crystal; symmetry; system; experimental value; functional; remark; cell volume per atom [A^3/atom]
hexagonal delafossite ScCuO2; -; -1% uniaxial strain along [1-100]; unstrained ScCuO2 (P63/mmc): volume = 12.78 Å³/atom (200 K, diffraction); rigid-ion Morse (force field); -; 12.6
ordered Hg0.5Cd0.5Se0.75Te0.25; P-4m2; -; -; WC; -; 30.2
Cu1 Ir2 Mg8 Mn1; P422; -; -; MS-B86bl; not the ground state; 18.9
B1 P2 Sb1; P3m1; -; -; HSEsol; -; 18.5
Ca1 Si1 Zn1; C2/m; -; -; r2SCAN+SOC; -; 19.6
Cs1 H1 Se1; P-1; -; -; LDA; -; 30.4
B2 Mg1 S3 Se1; Cm; +2.25% biaxial strain in the (100) plane; -; LDA; -; 17.5
Au1 N1 Sr6; C2/m; -; -; LDA; -; 34.6
Pb2 Rh1; Fm-3m; -; Pb2 Rh1 (I4/mcm): volume = 21.64 Å³/atom (diffraction); OFR2; -; 23.7
O1 Sc1; P63/mmc; -; -; r2SCAN; -; 11.1
Cs1 Ir3 Rb2 S6; Cm; -1% biaxial strain in the (001) plane; -; MS-B86bl; -; 21.7
Ba3 Nb2 O9 Sr1; P-3m1; -3% biaxial strain in the (10-10) plane; unstrained Ba3 Nb2 O9 Sr1 (P63/mmc): volume = 16.33 Å³/atom (diffraction); SevenNet-0 (machine-learned potential); -; 15.8
ordered W0.25Mo0.75; Immm; -; -; HSE06; -; 15.5
Ga1 Ni2 Pd1; P4/mmm; -; -; r2SCAN; -; 12.4
cubic InN; -; -0.8% biaxial strain in the (001) plane; unstrained InN (P63mc): volume = 15.39 Å³/atom (diffraction); AM05; -; 15.9
ordered ReS1.5Te0.5; Pm; -; -; r2SCAN+D3(BJ); -; 19.8